Calculated properties

crystal	space group	case	theory	remark	result	measured
(100)-oriented WSnF<sub>5</sub> surface	C2/c	8.4 Å film	PET-MAD-S 1.6 (machine-learned potential)	-	surface formation energy 0.0 J/m2	-
(110)-oriented V<sub>5</sub>Cr<sub>4</sub>Ni surface	P4/mmm	6.1 Å film	PBEsol	-	surface formation energy 3.1 J/m2	-
(010)-oriented La<sub>2</sub>ZnTiO<sub>6</sub> surface	P2<sub>1</sub>/c	5.6 Å film	HSE12s	-	calculated lowest direct bandgap 4.797 eV	bulk La2ZnTiO6 (P21/c): band gap 3.9 eV (powder, diffuse reflectance)
(11-20)-oriented BaGa surface	P6<sub>3</sub>/mmc	14.0 Å film	PBEsol	doubtful	density of states within about 0.2 eV of the Fermi energy 1.069 states/eV per atom	-